Computed values

Formula & Symmetry & Case & observed & Functional & Remark & Result \\
\hline
B2 YAu & Pm-3m & - & - & PBE & - & N(E) within ~0.2 eV of E$_{F}$ 0.605 states/eV per atom; mean Fermi speed 6.055 10⁵ m/s; shear modulus (VRH average) 30.56 GPa; polycrystalline Young's modulus (Hill) 81.93 GPa; C11 121.5 GPa; C12 67.80 GPa \\
trigonal MgPbSnSe$_{3}$ & P3m1, #156 & - & - & PBEsol & - & unit cell dimension a 4.133 Å; lattice parameter c 10.21 Å; mass per unit volume 6.459 g/cm3; average nearest-neighbor distance ⟨d$_{NN}$⟩ 2.882 Å \\
tetragonal NaAlSi & P4/nmm, #129 & - & volume = 21.03 Å³/atom (diffraction) & PBE+D3(BJ) & - & V/N 20.0 Å3/atom \\
cubic Na$_{4}$H$_{3}$I & Pm$\bar{3}$m, #221 & - & - & LDA & - & bulk modulus 21 GPa \\
hexagonal AgBaAs & P$\bar{6}$m2, #187 & - & - & LDA & - & N(E) within ~0.2 eV of E$_{F}$ 0.230 states/eV per atom; mean Fermi speed 2.014 10⁵ m/s \\
6H-SiC & P63mc & +0.8% uniaxial strain along [0001] & unstrained SiC (6-layer polytype, P63mc): volume = 10.36 Å³/atom (diffraction) & PET-OMAD-S (machine-learned potential) & - & V/N 10.4 Å3/atom \\
rhombohedral Al$_{4}$P$_{3}$As & R3m, #160 & - & - & revPBE & doubtful: it includes the strain energy of another functional's geometry & formation energy from the elements -0.59 eV/atom \\
monoclinic Mg$_{3}$SbAs & C2/m, #12 & - & - & PBEsol & - & V/N 23.5 Å3/atom \\
fluorite-type CoSi$_{2}$ & Fm$\bar{3}$m, #225 & uniaxially strained by +1% along [110] & - & GFN1-xTB (tight binding) & without LO-TO splitting & maximum zone-center phonon frequency (no LO-TO splitting) 337 1/cm \\
tetragonal WMoC & I4$_{1}$md, #109 & - & - & r2SCAN & - & V/N 12.3 Å3/atom \\
cubic ReO$_{3}$ & Pm$\bar{3}$m, #221 & -1.2% biaxial strain parallel to (001) & unstrained ReO3 (Pm-3m): volume = 13.02 Å³/atom (diffraction) & PBE & - & V/N 13.2 Å3/atom \\
rock-salt HfC & - & - & resistivity = 37 μΩ cm (cubic (A1)) & r2SCAN & - & intrinsic resistivity at 300 K 13.1 μΩ cm \\